formula & symmetry & case & theory & remark & result & measured \\
\hline
Sr$_{2}$IrAl & Amm2 & - & r2SCAN & - & bulk modulus 37 GPa & - \\
Ag$_{4}$Ga$_{3}$Cr(SO$_{4}$)$_{8}$ & C2/m & - & r²SCANh & - & V/N 12.3 Å³/atom & - \\
Ca$_{5}$Pd$_{2}$Bi(001) surface & I4/mcm & - & RPBE & - & adsorption energy of atomic hydrogen at the GGA-RPBE level -0.37 eV & - \\
Nb3Se4 & P63/m & - & r2SCAN & - & crystal elongation from the Wulff construction 1.26; flatness of the crystal's equilibrium form 1; percentage area of the main crystallographic form in the equilibrium habit 57 %; weighted surface energy γ̄ (Wulff shape) 0.67 J/m^2; formation energy ΔE$_{f}$ for a 5 nm crystallite -0.908 eV per atom; sphericity Ψ of the equilibrium particle shape 0.93 & - \\
Pb2Y2O7 & Fd-3m & - & r²SCAN+rVV10 & - & V/N 13.7 Å³/atom & - \\
ScSi3 & Cmcm & (131) surface & r2SCAN & - & γ$_{surf}$ 1.18 J/m^2 & - \\
Zr2Ta3Si4 & P21/c & - & r2SCAN & - & specific surface energy of the easiest face in its most favourable termination 1.99 J/m^2; work function ϕ of the energetically favoured termination of the easiest-to-form crystal face 4.67 eV & - \\
Ca$_{2}$AuZn$_{5}$(132) surface & Cmcm & - & the study of adsorption in BEEF-vdW (on RPBE's structures) & - & BEEF-vdW ensemble spread in ΔE$_{ads}$(OH) 0.32 eV; BEEF-vdW ensemble uncertainty in the Cl adsorption energy 0.24 eV; σ$_{BEEF}$-vdW(ΔE$_{ads}$(Cl) − ΔE$_{ads}$(OH)) 0.13 eV & - \\
Pd(AsF$_{6}$)$_{2}$ & P$\bar{1}$ & - & HSE06 & - & calculated E$_{g}$ (direct) 4.30 eV & - \\
TmMoO$_{4}$ & C2/c & - & r2SCAN & - & bulk modulus 175 GPa & - \\
FeCo$_{3}$Ni$_{3}$(0001) surface & P6$_{3}$/m & - & r2SCAN & - & meta-GGA (r2SCAN) adsorption energy for *H -0.60 eV; E$_{ads}$ of CO (r2SCAN) -1.763 eV; r2SCAN adsorption energy of H relative to that of CO 1.16 eV & - \\
SrCa$_{4}$Pd$_{2}$Sb & I4/mcm & non-spin-polarized & r2SCAN & - & V/N 28.7 Å³/atom & - \\
Gd$_{3}$Pt$_{4}$Zn$_{4}$(114) surface & Immm & - & r2SCAN & - & electron work function 3.69 eV & - \\
VSi$_{15}$(CN$_{2}$)$_{8}$N$_{16}$ & P1 & - & r2SCAN & - & G 37 GPa; Young's modulus (Y) 96 GPa & - \\
Co$_{3}$Al$_{3}$Si$_{4}$ & Im$\bar{3}$m & - & PBEsol & - & average vacancy-set energy 2.12 eV & - \\
Pr$_{2}$MoC$_{2}$ & P4$_{2}$/mnm & - & r2SCAN & - & G 65 GPa; Young's modulus (Y) 167 GPa & - \\
Sc$_{4}$Ge$_{2}$C & I4/mmm & - & r2SCAN & - & V/N 19.0 Å³/atom & - \\
La$_{4}$Ge$_{5}$Si$_{2}$(001) surface & P2/m & - & r2SCAN & - & γ$_{surf}$ 0.69 J/m^2 & - \\
W$_{2}$Si & Fddd & - & RPBE & - & energy of adsorption of CO (GGA-RPBE) -1.948 eV & - \\
Mg$_{2}$CdS$_{3}$ & Cmc2$_{1}$ & - & r2SCAN & - & bulk modulus 60 GPa & - \\
Hf$_{3}$SiN$_{2}$ & P6$_{3}$/mmc & - & PBEsol & - & formation energy from the elements -1.45 eV per atom & - \\
VSe$_{2}$I$_{2}$(001) surface & C2/m & - & r²SCAN+rVV10 & - & γ$_{surf}$ 0.12 J/m^2 & - \\
CdI2 & I-42d & - & HSE06 & - & calculated E$_{g}$ (direct) 3.35 eV; calculated band gap including spin-orbit coupling 3.00 eV & CdI2 (P63mc): smallest direct gap = 3.8 eV (at an unstated temperature, by optical reflectivity, on a single crystal); CdI2 (phase not stated): band gap = 3.1 eV (bulk) \\
BaHfSe$_{3}$ & P$\bar{1}$ & - & r²SCAN+rVV10 & - & formation energy from the elements -1.90 eV per atom & - \\
ordered Tl$_{3}$Hg$_{0.125}$Zn$_{0.875}$Cl$_{5}$(112) surface & I$\bar{4}$m2 & - & r2SCAN & - & γ$_{surf}$ 0.16 J/m^2 & - \\
VGe2 & P6222 & (11-21) surface, slab: large & the study of adsorption in BEEF-vdW (on RPBE's structures) & - & BEEF-vdW ensemble spread in ΔE$_{ads}$(OH) 0.18 eV; BEEF-vdW ensemble spread in ΔE$_{ads}$(OOH) 0.33 eV; BEEF-vdW ensemble uncertainty in the adsorption energy difference between OH and OOH 0.17 eV & - \\
ZnZrN$_{2}$ & Pna2$_{1}$ & - & r2SCAN & - & V/N 13.6 Å³/atom & - \\
In2BiTe & R-3m & (10-14) surface & r²SCAN+rVV10 & - & electron work function 4.35 eV & - \\
hcp lutetium & - & - & r²SCAN+rVV10 & - & weighted surface energy γ̄ (Wulff shape) 1.373 J/m^2; percentage area of the main crystallographic form in the equilibrium habit 37 %; flatness of the crystal's equilibrium form 1; crystal elongation from the Wulff construction 1.03; sphericity Ψ of the equilibrium particle shape 0.97; formation energy ΔE$_{f}$ for a 5 nm crystallite 0.307 eV per atom & - \\
dithallium tritelluride(10$\bar{1}$) surface & C2/c & - & r2SCAN & - & ionization energy 4.79 eV & - \\
Nb2Mn3Si & P63/mmc & - & r2SCAN & - & average vacancy-set energy 2.67 eV & - \\
Cs16TlAg7Nd8Br48 & Fm-3m & - & HSEsol & 4f levels left out & calculated bandgap 3.80 eV & - \\